- β-cesium chloride: HSE06 calculated electronic band gap 6.17 eV [lab value: CsCl (Pm-3m): band gap 8.3 eV]
- orthorhombic potassium sulphate: r2SCAN+rVV10 average volume per atom 14.9 Å³/atom [lab value: volume 15.52 Å³/atom (296 K, diffraction)]
- Al₃Fe₄W (Im-3m): r2SCAN (remark: the magnetic order is undecided) maximum on-site magnetic moment 0.21 Bohr magnetons, Js 0.10 T, magnitude of the spin polarisation P at the Fermi energy 61 %, min(E_non-FM) − EFM 0.0 meV per magnetic atom
- ZnTe₂O₅ (Pbcn): r2SCAN average volume per atom 14.7 Å³/atom
- CsHfF5 (Pnma): r2SCAN density ρ 4.97 g/cm^3, ΔE vs. competing phases 52 meV atom⁻¹, cohesive energy of the solid 5.46 eV per atom
- SnNiMg (F-43m): r2SCAN average volume per atom 18.6 Å³/atom
- Ni₄LaSi (Cmmm): r2SCAN average volume per atom 14.1 Å³/atom
- Rb2HgSnO4 (P4/mmm): r2SCANh enthalpy of formation -1.31 eV per atom